Calculated properties

Formula, Symmetry, System, Theory, Remark, Result, experimental value
LiBi, P4/mmm, -, DFT-PBEsol, -, lattice constant a 3.332 Å; lattice constant c 4.140 Å; density 7.800 g/cm³; mean distance to the nearest neighbour 3.136 Å; shortest distance between two atoms 3.136 Å, "a = 3.361, c = 4.247 Å (α, tetragonal), density = 7.43 g/cm³ (tetragonal, X-ray)"
monoclinic WMo3S5Se3, Pm, "neutral selenium vacancy (VSe) (next to 2 Mo and 1 W), pure-element reservoirs, 24-atom supercell", r2SCAN+rVV10, doubtful: it includes the strain energy of another functional's geometry, defect formation energy 2.83 eV, -
GaAl3N4, P3m1, under +3% of biaxial strain in the (0001) plane, PW91, -, theoretical widest gap near the Fermi level 2.975 eV; theoretical gap between filled and empty levels 2.975 eV, "Al0.75Ga0.25N (alloy, wurtzite, P63mc): band gap = 5.25 eV (film, 300 K, deep-UV photoluminescence)"
orthorhombic MgSiSb2, Pna2_1, "(010) surface plane, t_film = 13.5 Å", HSE06@PBE, -, ionization energy 5.20 eV, -
NbVO5, Cm, "(010) surface, 7.4 Å film", DFT-PBEsol, -, ionization energy 7.00 eV, -
rhombohedral SnSiC2, R3m, "(11-20) surface plane, t_film = 10.0 Å", DFT-PBEsol, -, mean distance to the nearest neighbour 1.918 Å; distance between the film's outermost nuclei 8.800 Å; shortest distance between two atoms 1.809 Å, -
In3P2As, P3m1, "(11-20) surface, 6.4 Å film", DFT (LDA), -, electron affinity 4.70 eV, -
hexagonal Mo3InSe3, P6_3/m, "(0001) surface plane, t_film = 11.1 Å", DFT (LDA), -, mean distance to the nearest neighbour 2.624 Å; distance between the film's outermost nuclei 8.972 Å; shortest distance between two atoms 2.452 Å, -
rhombohedral Zr2CN, R-3m, "(11-20) surface plane, t_film = 9.8 Å", DFT-r2SCAN, -, work function 2.96 eV, -
CrSi2-type tantalum digermanide, -, -, PET-OMAD-S (machine-learned potential), -, volume 15.8 Å³/atom, volume = 15.79 Å³/atom (diffraction)
rhombohedral B2GaAl2P5, R3m, -, DFT-HSE06, -, theoretical band gap 1.37 eV, -
rhombohedral ZrTaC2, R-3m, -, DFT-PBEsol, -, density of states within about 0.2 eV of the Fermi level 0.282 states/eV per atom; mean Fermi velocity 7.272 10⁵ m/s, -